Simulation summary

r2SCAN+D3(BJ) predicts that a 2D sheet of ordered HfS1.5Se0.5 (P21/m, #11) (1 layer thick) has a computed Eg^dir of 1.354 eV.
r²SCAN gives the (0 0 1) surface of HoB12 (Fm-3m, #225) (7.4 Å thick film) a maximum local spin moment of 3.883 μB.
r2SCAN+rVV10 gives SrHg2InSb (C2/m, #12) (remark: doubtful: it includes the strain energy of another functional's geometry) a formation enthalpy of -0.5 eV atom⁻¹.
GGA-PBEsol predicts that substitutional S on the Sb site (8-fold site) in BaSnZnSb2 (Cc, #9) (site fraction 1/12) (remark: doubtful) has a DOS within ~0.4 eV of EF of 0.232 states/eV per atom.
TM gives the (010) surface of CsBeBr3 (Cmc21) (21.4 Å film) (remark: doubtful: it includes the strain energy of another functional's geometry) a surface energy of 0.1 J m-2.
HSE predicts that the (0 0 1) surface of Sr3AgIn (Cmcm, #63) (11.3 Å thick film) has a computed VBM–CBM gap of 0.0 eV.
r2SCAN+rVV10 gives trirutile Ta2VO6 (remark: not the ground state) a volume of 11 Å³ per atom. Measurements on it find a volume of 11.05 Å³/atom (diffraction).
OFR2 predicts that PbSe (P63/mmc, #194) (remark: doubtful: it includes the strain energy of another functional's geometry) has a formation enthalpy of -0.6 eV atom⁻¹. Experiment gives PbSe (Fm-3m) a formation enthalpy of -102.9 kJ/mol, or -0.5332 eV/atom (298 K).
GGA-PBEsol predicts that neutral antisite Au on the La sublattice (7-fold site) in La4Au2Ag3 (P-3m1, #164) (36-atom supercell) has an average outward displacement of the defect's nearest neighbors of 0.008 angstrom and a maximum host-atom displacement of 0.463 angstrom.
r²SCAN gives a (101) film of SrNi4Sn2 (about 8 Å thick, with Pd for the outermost Ni) a DOS within ~0.2 eV of EF of 0.650 states/eV per atom.
PET-OMAD-S (machine-learned potential) predicts that Ca2Cu2Sn (C2/c, #15) has a formation enthalpy of -0.4 eV atom⁻¹.
HSE predicts that substitutional Co on the Cr site in elpasolite K2NaCrF6 (site fraction 1/4) (remark: doubtful: the run may have ended in a false, metastable or unconverged electronic or spin state) has a computed widest DOS gap near the Fermi level EF of 3.393 eV, a computed energy gap between occupied and unoccupied states of 3.393 eV, a total spin magnetic moment of the cell of 9 μB and a maximum local spin moment of 2.852 μB.
r²SCAN predicts that YPd2Bi (P4/mmm, #123) has a DOS within ~0.4 eV of EF of 0.497 states/eV per atom.
vdW-DF-cx predicts that the (1 1 0) surface of Pt3Ag7 (Pmm2, #25) (6.9 Å thick film) has a work function of 4.9 eV.
r²SCAN predicts that the (11-20) surface of Ba2CaBiO6 (R-3, #148) (9.2 Å thick film) has a surface energy of 0.9 J m-2.
r²SCAN gives the (11-20) surface of Y2ScN3 (P-3m1, #164) (10.0 Å thick film) an ionization energy of 3.1 eV.
HSE predicts that LaIr2GeP (P4/nmm, #129) (remark: doubtful: it includes the strain energy of another functional's geometry) has a formation enthalpy of -1.0 eV atom⁻¹.
GGA-PBEsol predicts that the (11-20) surface of Pb4SnS2Se3 (R-3m, #166) (4.2 Å thick film) has a surface energy of 0.3 J m-2.
GGA-PBEsol gives a slab model of the (100) surface of CaMg2Cu4 (thickness ≈ 13 Å, indices referred to the ordered cell, Ag substituted for the outermost Cu) a DOS within ~0.2 eV of EF of 0.432 states/eV per atom.
PBE0-1/3 gives Mg2Zn2SSe3 (Cm, #8) a computed VBM–CBM gap of 4.0 eV.
r²SCAN gives substitutional Ag on the Pd site in PdAl2 (Fm-3m, #225) (site fraction 1/8) a unit-cell edge length a of 5.921 angstrom, an avg. dopant–NN distance (8 neighbors) of 2.630 angstrom and a per-atom volume change ΔV/V0 of 0.936 %.
HSE predicts that the (11-20) surface of CsInBiH (P3m1, #156) (4.8 Å thick film) has a computed Eg^dir of 1.713 eV.
GGA-PBEsol gives the (11-20) surface of CsGeSbBr6 (P312, #149) (3.6 Å thick film) a computed VBM–CBM gap of 2.3 eV.
rev-vdW-DF2 predicts that Ta2WTe3S3 (Cm, #8) (remark: doubtful: the cell and its end members may not have kept one structure) has an energy of mixing ΔE_mix (reference states: Ta2WTe6 and Ta2WS6, both in space group C2/m) of 1.395 meV per atom.